Calculated properties

Compound & Symmetry & Case & measured & Theory & Remark & Result \\
\hline
Cs₂BiSbO₄ & C2, No. 5 & C2 order with 33% unlike pairs & - & MACE-MPA-0+D3(BJ) (machine-learned potential) & - & GH 12.17 GPa; Hill-averaged Young's modulus 31.27 GPa; highest phonon frequency at q = 0 for the cell used in the calculation 583.5 cm^-1; configurational energy relative to the ordered C2 structure containing 100% unlike pairs -3.222 meV/atom; νH 0.284; polycrystalline P-wave velocity 2.646 km/s \\
HgCdTe₂ & Ima2, No. 46 & - & - & Stillinger-Weber (force field) & - & V/N 33.8 Å3/atom \\
Gd₂GaAlO₆ & C2/m, No. 12 & - & - & MACE-MPA-0 (machine-learned potential) & - & lowest zone-center optical phonon frequency (negative if imaginary) -130.8 cm^-1 \\
hieratite (K₂SiF₆) & - & +3% uniaxial strain along [111], other dimensions held & - & PBEsol & - & mean nearest-neighbour distance 1.966 Å; minimum first-shell coordination distance d_min of K 2.882 Å; distance from K to its farthest first-shell neighbor 2.948 Å \\
Ga3AlP3As & Cm & +1.6% biaxial strain in the (001) plane & - & PET-OMAD-S+D3(BJ) (machine-learned potential) & - & strain energy 3.748 meV/atom; mean in-plane stress (negative in compression) 1.806 GPa \\
Mg₂ZrSnO₆ & P4/mmm, No. 123 & - & - & HSE06@PBE & - & calculated energy band gap 2.32 eV \\
Pb₂SSe & R3̄m, No. 166 & - & - & LAK & doubtful: it includes the strain energy of another functional's geometry & formation enthalpy -0.74 eV/atom \\
Ba2TiTaO6 & P4/mmm & - & - & PBE+rVV10L & - & V/N 13.5 Å3/atom \\
Zn₂SSe & P4̄m2, No. 115 & - & - & LDA & - & V/N 20.2 Å3/atom \\
Cd2MgF6 & P-3m1 & - & - & PBEsol & - & theoretical density 5.530 g/cm³; mean nearest-neighbour distance 2.205 Å; unit-cell parameter a 3.740 Å; lattice parameter c 9.000 Å; ⟨d⟩ from the Mg site to its 8 NNs 2.195 Å \\
TaWMo & Fmm2, No. 42 & +3% biaxial strain in the (001) plane, other dimensions held & - & PBE & - & mean nearest-neighbour distance 2.767 Å; minimum first-shell coordination distance d_min of W 2.738 Å; distance from W to its farthest first-shell neighbor 2.884 Å \\
LaCuAl3 & I4mm & - & - & rev-vdW-DF2 & - & D(E) averaged from about 0.2 eV below to about 0.2 eV above EF 0.288 states/eV per atom \\
GeSiCSn & Pmm2, No. 25 & at 16 GPa & - & rev-vdW-DF2 & - & V/N 16.2 Å3/atom \\
Fe₄PtNi₃ & P4/mmm, No. 123 & - & - & EAM (force field) & - & V/N 11.5 Å3/atom \\
CdCrF₄ & I4/mcm, No. 140 & +1.5% shear strain between [110] and [001] & - & LDA+U & - & magnetic moment per atom 0.67 μB per atom \\
Cr3PtSeTe3 & P3m1 & - & - & PBE & - & magnetic moment per atom 1.21 μB per atom \\
Mo₄S₇Se & Pm, No. 6 & - & - & LDA & - & formation enthalpy -1.20 eV/atom \\
Hf₆NbC₄N₃ & R3m, No. 160 & -1% biaxial strain in the (11-20) plane & - & r²SCAN & - & D(E) averaged from about 0.4 eV below to about 0.4 eV above EF 0.198 states/eV per atom; strain energy 4.282 meV/atom; mean in-plane stress (negative in compression) -5.861 GPa \\
MnCl3 & P3212 & - & - & rVV10 & not the ground state & mean nearest-neighbour distance 2.302 Å; unit-cell parameter a 6.090 Å; ⟨d⟩ from the Mn site to its 6 NNs 2.414 Å \\
MgZnO₂ & R3̄m, No. 166 & -0.5% biaxial strain in the (0001) plane & - & LDA & - & unit-cell parameter a 2.959 Å; lattice parameter c 14.49 Å; theoretical density 5.517 g/cm³; mean nearest-neighbour distance 2.082 Å; minimum first-shell coordination distance d_min of Zn 2.112 Å; distance from Zn to its farthest first-shell neighbor 2.112 Å \\
BiVO₃ & R3m, No. 160 & - & - & MACE-MPA-0 (machine-learned potential) & - & stiffness matrix element C44 24.37 GPa \\
Sn₂Ge₂SeTe₃ & - & 2D form, +0.8% biaxial strain in its plane & - & HSE03 & - & calculated lowest direct band-gap energy E_dir 0.549 eV \\
SnBeSe₂ & R3̄m, No. 166 & - & - & MS2 & - & D(E) averaged from about 0.2 eV below to about 0.2 eV above EF 0.178 states/eV per atom; average Fermi velocity 5.452 10⁵ m/s \\
Mo & Fm3̄m, No. 225 & - & Mo (Im-3m): density 10.28 g/cm³ & PBEsol & - & theoretical density 10.23 g/cm³; mean nearest-neighbour distance 2.803 Å; unit-cell parameter a 3.964 Å; d_min(Mo–any atom) 2.803 Å \\
TaNbO₅ & P2/m, No. 10 & - & - & PBEsol & - & calculated energy band gap 1.80 eV \\
24R-ZnS & R3m, No. 160 & +3% biaxial strain in the (11-20) plane, other dimensions held & - & PBE & - & mean nearest-neighbour distance 2.396 Å; minimum first-shell coordination distance d_min of S 2.395 Å; distance from S to its farthest first-shell neighbor 2.422 Å \\
TiSi5N8 & I-4 & at 6 GPa & - & LDA & - & V/N 9.6 Å3/atom \\
CGe₄Si₇ & Cm, No. 8 & - & - & SevenNet-0 (machine-learned potential) & - & formation enthalpy 0.16 eV/atom \\
Pb₂ZrTiO₆ & P4mm, No. 99 & at 2.5 GPa & - & PET-OMat-S (machine-learned potential) & - & H − H(P4/mmm) -30.54 meV/atom \\
VWSe4 & Cmmm & - & - & PBE & doubtful: it includes the strain energy of another functional's geometry & formation enthalpy -0.29 eV/atom \\
fluorite-type CoSi2 & Fm-3m & +1% uniaxial strain along [111] & unstrained CoSi2 (Fm-3m): volume 12.87 Å³/atom (diffraction) & PBE & - & V/N 12.9 Å3/atom \\
marcasite-type RuSb₂ & - & - & volume 21.05 Å³/atom (diffraction) & r²SCAN & - & V/N 21.5 Å3/atom \\